Calculated properties

formula  space group  system  method  theoretical band gap [eV]  observed
CuInSn  P4/nmm, no. 129  -  HSE12  0.00  -
Ba2Sb  Fm-3m, no. 225  on the lattice of Ba2As  AM05  0.00  -
BiLi2O6Ta  R3, no. 146  +1% biaxial strain in the (0001) plane  r2SCAN+rVV10  2.12  -
CuNScY2  P4/mmm, no. 123  -  optB88-vdW  0.00  -
In4N2PSb  P3m1  -  WC  0.00  -
O6Sc2SnZn  R3, no. 146  -2% uniaxial strain along [0001]  HSE06 hybrid DFT  4.88  -
2H-tungsten telluride  -  -  r2SCAN+rVV10  0.97  WTe2 (1T' monolayer, Pmn21): band gap 0.06 eV (monolayer, film, ARPES)
Al5AsBi2P2  C2, no. 5  -  HSE06 hybrid DFT  1.58  -
ZnMoN2  P63/mmc  -0.75% biaxial strain in the (10-10) plane  HSE12s  0.98  -
S2Se2WZr  P3m1, no. 156  on the lattice of WVS2Se2  r2SCAN+D3(BJ)  0.00  -
La4Y2O9  P-3m1  -  HSE06 hybrid DFT  5.41  -
BaBi2O6Zr  R-3, no. 148  -  DFT-LDA  2.46  -